Computed values

Ag3Br3Cs2I2 (C2/m) was studied in HSE06 (remark: doubtful), where its harmonic average of the effective mass of holes over crystal directions equals 4.230 mₑ.
the manganese rhenium boride MnReB8 (P2/m) was studied in r2SCAN, where its calculated VBM–CBM gap equals 0.00 eV.
PbH3F2NOS (P-1) (at 0.5 GPa) was studied in HISS+SOC, where its calculated VBM–CBM gap equals 6.28 eV.
Within r²SCAN+D3(BJ), the tantalum gallium selenide Ta2GaSe2 (R-3m) (+1.5% biaxial strain in (0001), no Poisson relaxation) is found to have a mean distance to the closest neighbouring atom of 2.594 Å, a minimum first-shell coordination distance d_min of Se of 2.550 Å and a longest Se bond length in the first coordination shell of 2.550 Å.
the barium cobalt fluoride Ba2CoF6 (I4/mmm) was studied in r2SCAN, where its formation energy per atom equals -3.53 eV/atom.
In4Al3P5Bi2 (R3m) was studied in r2SCAN, where its formation energy per atom equals -0.14 eV/atom.
the yttrium scandium selenide YScSe (P4/nmm) (biaxial ε_∥ = +1.6%, (001) plane) was studied in PBEsol, where its DOS within ~0.2 eV of E_F equals 0.828 states/eV per atom, its E_strain equals 5.246 meV/atom and its avg. in-plane stress (+ = tension) equals 2.529 GPa.
Experiment gives CN2Zn (I-42d) a volume of 13.16 Å³/atom (293 K, diffraction). CN2Zn (P63/mmc) was studied in PBEsol, where its atomic volume equals 10.5 Å3/atom.
Ga5Al3TeSe7 (P3m1) (-1.5% biaxial strain in the (0001) plane) was studied in HSE06+D3, where its out-of-plane strain normal to (0001) equals 0.758 %.
Within SCAN, Cs2SI2Br4 (I4/mmm) (remark: doubtful) is found to have a harmonic average of the effective mass of holes over crystal directions of 0.909 mₑ.
C13H6Cl2N3O2 (P21/c) (-1.5% biaxial strain in the (001) plane) was studied in rVV10, where its E_strain equals 0.397 meV/atom and its avg. in-plane stress (+ = tension) equals -0.361 GPa.
Os6BSi2 (P-62m) (on the lattice of Fe6BSi2) was studied in HSEsol, where its DOS within ~0.2 eV of E_F equals 0.444 states/eV per atom.